Formula; Space group; System; observed; Functional; Remark; Cell volume per atom [Å3/atom]
tetragonal Al5Cu3Pt2; P4/mmm; -1.5% (001) biaxial strain; -; PBE; -; 13.9
monoclinic ordered Zr0.25Ti1.75N; Cm; -2% (001) biaxial strain; -; GFN1-xTB (tight binding); doubtful: it relaxed to a cell whose proportions differ from the given one's by over 8%; 12.0
trigonal SZn; P3121; -; SZn (P63mc): volume = 19.81 Å³/atom (diffraction); PBE; -; 16.7
cubic BiK3; Fm-3m; +1% [110] uniaxial strain; unstrained BiK3 (P63/mmc): volume = 45.17 Å³/atom (diffraction); SevenNet-l3i5+D3(BJ) (machine-learned potential); -; 39.0